According to r²SCAN, HfNiSb (space group P6₃mc) has a mean atomic volume of 18.5 Å³/atom.
At the the Wannier-Mott model (on r²SCAN's masses and permittivity) level, InAl₂N₃ (space group Cmc2₁) (remark: by the Wannier-Mott model) shows a theoretical binding energy of the exciton associated with the optical gap of 0.10 eV.
At the HSE level, NaGaSi2O6 (space group Pbca) shows a theoretical E_gap of 6.38 eV.
According to r²SCAN, Y₇CdGa₁₆ (space group Amm2) has a density of 6.13 g/cm3, an E_hull (compound itself excluded from the hull) of 45 meV per atom, a cohesive energy per atom of 3.77 eV atom⁻¹ and an electronic DOS g(EF) of 0.31 per eV per atom.
At the r²SCAN+rVV10 level, KCuHfTe2S (space group Cmcm) shows a mean atomic volume of 25.5 Å³/atom.
At the HSE level, LaLuO₃ (space group Ibca) shows a theoretical smallest direct band-gap energy Eg,dir of 5.03 eV, a theoretical fundamental gap including spin–orbit effects of 5.00 eV, a density of 7.48 g/cm3 and an E_hull (compound itself excluded from the hull) of 50 meV per atom. As measured, LaLuO3 (Pnma) has an optical gap of 5.6 eV (at an unstated temperature, on a single crystal). As measured, LaLuO3 (perovskite, Pnma) has an optical gap of 5.6 eV.
At the r²SCAN level, NaInN (space group P6₃/mmc) shows a shear modulus G of 16 GPa and an elastic modulus of 40 GPa.
According to r²SCAN, Nb2O4(CO3) (space group P-1) has a net magnetization of 0.00 Bohr magnetons per atom.
According to r²SCAN+rVV10, Cs₁₂HfSiTe₂F₁₆ (space group P4/mmm) has an incompressibility of 25 GPa.
According to r²SCANh, Pb₂Y₁₅In₁₅O₄₈ (space group P1) has a theoretical fundamental gap including spin–orbit effects of 2.83 eV, a density of 6.78 g/cm3 and an E_hull (compound itself excluded from the hull) of 46 meV per atom.
According to r²SCAN, TiSi31 (space group I-43m) has a density of 2.33 g/cm3, an E_hull (compound itself excluded from the hull) of 117 meV per atom and a cohesive energy per atom of 4.60 eV atom⁻¹.
According to r²SCAN+rVV10, ordered Ga₀.₅Al₀.₅N (space group I-42d) has an E_form of -1.18 eV atom⁻¹.
According to RPBE, the (110) surface of ScTaN (space group P4/nmm) (slab: large) has a RPBE adsorption energy of O of -2.88 eV.
At the r²SCAN level, MgCr₉Te₁₀ (space group P-3m1) shows an E_form of -0.43 eV atom⁻¹.
At the r²SCAN+U level, the (211) surface of pyrochlore Ho₂Mn₂O₇ (on: anion) shows a H adsorption energy at an anion site of -2.58 eV.
At the HSE level, SrZn2N2 (space group P63/mmc) shows a theoretical smallest direct band-gap energy Eg,dir of 1.43 eV, a theoretical fundamental gap including spin–orbit effects of 1.43 eV, a density of 6.10 g/cm3 and an E_hull (compound itself excluded from the hull) of 32 meV per atom. When SrZn2N2 (P-3m1) is measured, the band gap is 1.6 eV (powder).
At the r²SCAN level, the (001) surface of LaEuN₃ (space group Cmcm) shows a surface energy σ of 0.69 J m-2.
According to r²SCAN+rVV10, ZrSiSe (space group I4/mmm) has a density of 5.70 g/cm3, an E_hull (compound itself excluded from the hull) of 103 meV per atom, a cohesive energy per atom of 5.63 eV atom⁻¹ and an electronic DOS g(EF) of 0.17 per eV per atom. Measurements on ZrSiSe (tetragonal, P4/nmm) find a density of 5.98 g/cm³ (X-ray density).
At the r²SCAN level, MnFe₃ (space group P4/mmm) shows a density of 7.61 g/cm3, an E_hull (compound itself excluded from the hull) of 79 meV per atom, a cohesive energy per atom of 4.23 eV atom⁻¹ and an electronic DOS g(EF) of 0.74 per eV per atom.
At the a fit to the RPA's screening (on r²SCAN's bands) level, AcVO₄ (space group I4₁/amd) shows a screening parameter μ of 1.35 Å⁻¹.
At the r²SCAN level, the (11-20) surface of ZrSn₂ (space group P6₂22) shows a vacuum work function of 3.93 eV.
At the HSE level, La₂₂GdThO₃₂Cl₈ (space group P4mm) shows a theoretical E_gap of 1.41 eV.
At the r²SCAN level, the (112) surface of Na₂O₂ (space group I4₁/acd) shows an ionization potential of 3.07 eV.
According to r²SCAN, the (121) surface of kesterite Ag₂ZnSiSe₄ has a surface energy σ of 0.40 J m-2.
According to r²SCAN, TlLa₄AlTiTa₄O₂₀ (space group P-1) has a density of 6.73 g/cm3, an E_hull (compound itself excluded from the hull) of 74 meV per atom and a cohesive energy per atom of 6.98 eV atom⁻¹.
According to r²SCAN+U, CrUO₄ (space group Pbcn) has a density of 8.00 g/cm3 and an E_hull (compound itself excluded from the hull) of -31 meV per atom.
At the r²SCAN+rVV10 level, BaSiTeO₆ (space group P312) shows a density of 5.20 g/cm3, an E_hull (compound itself excluded from the hull) of 4 meV per atom and a cohesive energy per atom of 5.31 eV atom⁻¹.
At the r²SCAN+rVV10 level, the (0001) surface of LiAlNb₂Se₄Cl₃ (space group R3) shows a surface energy σ of 0.05 J m-2.
At the r²SCAN+rVV10 level, Al₇As₃P₂S₃ (space group Pmc2₁) shows a mean atomic volume of 22.0 Å³/atom.
At the HSE level, Hf₂N₂Po (space group Immm) shows an E_form of -1.42 eV atom⁻¹.
According to GGA-PBEsol, CsK₂Pd₄Sn₂ (space group Fmm2) has a net magnetization of 0.00 Bohr magnetons per atom.
At the r²SCAN+U level, LaMn₃Fe₄O₁₂ (space group Im-3) shows an E_form of -2.11 eV atom⁻¹.